Calculated properties

Formula, Space group, Functional, Result, measured
SiC5, P3m1, DFT-PBEsol, average volume per atom 7.2 Å³ per atom, -
rhombohedral BaTiO3, R3m, DFT-PBEsol, average volume per atom 13.0 Å³ per atom, volume = 12.84 Å³/atom (diffraction)
CdZn2O3, Imm2, SevenNet-l3i5 (machine-learned potential), enthalpy of formation -1.28 eV atom⁻¹, -
Ba1 Ni9 Si4, I4/mcm, DFT-PBE, lattice parameter a 7.910 Å; cell parameter along the c axis 11.55 Å, -